Ni3Sn2Sb2 [Cm], +1.5% biaxial strain in the (001) plane | GGA-PBEsol | volume: 18.1 Å³/atom
Nb5MoC3As3 [P3m1, trigonal] | PET-MAD-S 1.6 (machine-learned potential) (remark: without LO-TO splitting) | top optical phonon: 628 cm-1
HfTi7N8 [P2/m, monoclinic] | GGA-PBEsol | shortest distance from Ti to its first shell of neighbours: 2.084 Å | longest distance from Ti to its first shell of neighbours: 2.161 Å
SnBr4 [P21/c], +2.25% shear strain between [010] and [001] | rev-vdW-DF2 | theoretical smallest direct gap: 2.209 eV
Cs2FCl [R-3m, rhombohedral], +2.4% biaxial strain in the (0001) plane, other dimensions held | PBE+D3 | energy relative to the unstrained cell: 3.885 meV/atom | mean in-plane stress, positive in tension: 0.683 GPa
Pd2AlSi2 [P-3m1, trigonal] | GGA-PBEsol | volume: 15.3 Å³/atom
Ga8P3As2Sb3 [Pm, monoclinic] | GGA-PBE | theoretical band gap: 0.00 eV
BaLaAuSi3 [Amm2, orthorhombic] | PET-MAD-S 1.6 (machine-learned potential) | energy of formation: -0.70 eV/atom
TaTe2 [R-3m] | PBE+D3(BJ) | volume: 25.9 Å³/atom; vs experiment: TaTe2 (C2/m): volume = 26.32 Å³/atom (diffraction)
Au2PdInSn4 [P2/m, monoclinic] | GGA-PBEsol | energy of formation: -0.23 eV/atom
InGaSe2, sheet | HSE06@PBE (remark: doubtful) | ionization energy: 6.31 eV
Nb2Ti2CN3 [Cmmm] | PET-MAD-S 1.6 (machine-learned potential) | shear modulus (Hill average): 137.6 GPa | Young's modulus (Hill average): 354.5 GPa | Poisson's ratio (Hill average): 0.288 | longitudinal speed of sound in a polycrystal: 8.306 km/s | transverse speed of sound in a polycrystal: 4.531 km/s | elastic Debye temperature: 689.4 K